DFT results

Cl6CsLiTe [P312, no. 149], pressurized to 8 GPa / r2SCAN (remark: without LO-TO splitting) / top zone-centre optical mode: 381 1/cm
w-AlN / PET-OMat-S (machine-learned potential) (remark: without LO-TO splitting) / top zone-centre optical mode: 708 1/cm; vs experiment: AlN (F-43m): highest zone-centre phonon 646 cm⁻¹ (film, infrared spectroscopic ellipsometry)
Li4AgAu3Se4 [C2/m], on the lattice of Li4AgAu3S4 / SevenNet-l3i5 (machine-learned potential) (remark: without LO-TO splitting) / top zone-centre optical mode: 427 1/cm
Ga3In3N8Y2 [P3m1, no. 156] / PBEsol (remark: without LO-TO splitting) / top zone-centre optical mode: 701 1/cm